Simulation summary

We ran DFT (LDA) on the magnesium titanium boride Mg3TiB8 [P6/mmm] (remark: doubtful: it includes the strain energy of another functional's geometry) and found that its formation energy referenced to the P6/mmm phases of MgB2 and TiB2 is 64.37 meV/atom.
We ran CHGNet 0.3.0 (machine-learned potential) on Sn2O [P-3m1] and found that its volume is 21.2 Å3/atom.
When BePd (Pm-3m) is measured, the volume is 11.13 Å³/atom (diffraction). We ran PET-OMat-S (machine-learned potential) on B2 BePd and found that its volume is 11.3 Å3/atom.
When LiMgPdSn intermetallic [F-43m] is calculated with DFT (LDA), the minimum optical phonon frequency ω_min at the Γ point (imaginary modes negative) is 134.2 cm-1.
When SnO2 (P42/mnm) is measured, the volume is 11.92 Å³/atom (diffraction). We ran PET-OMat-S (machine-learned potential) on rutile stannic oxide [P42/mnm] and found that its volume is 12.6 Å3/atom.
We ran DFT (LDA) on NaMgAs [P4/nmm] (-2% biaxial strain in the (001) plane) and found that its effective mass of electrons is 0.12 m₀.
We ran DFT-PBEsol on the tin nitride SnN3 [R-3m] (remark: without LO-TO splitting) and found that its ω_max(Γ) is 996 cm-1.
Measurements on ZnO (P63mc) find a Young's modulus of 123.5 GPa (ceramic, pore-free). Measurements on ZnO (zincite, P63mc) find a shear modulus of 44.2 GPa (polycrystal, 298 K, 99% dense, ultrasonic interferometry). When B1 zinc(II) oxide is calculated with DFT-PBEsol, the modulus of rigidity (Hill average) is 69.46 GPa, the E_VRH is 185.5 GPa, the elastic stiffness c11 is 257.4 GPa, the elastic stiffness c12 is 153.1 GPa, the elastic stiffness c44 is 84.20 GPa and the ω_max(Γ) of the simulation cell is 454.6 cm-1.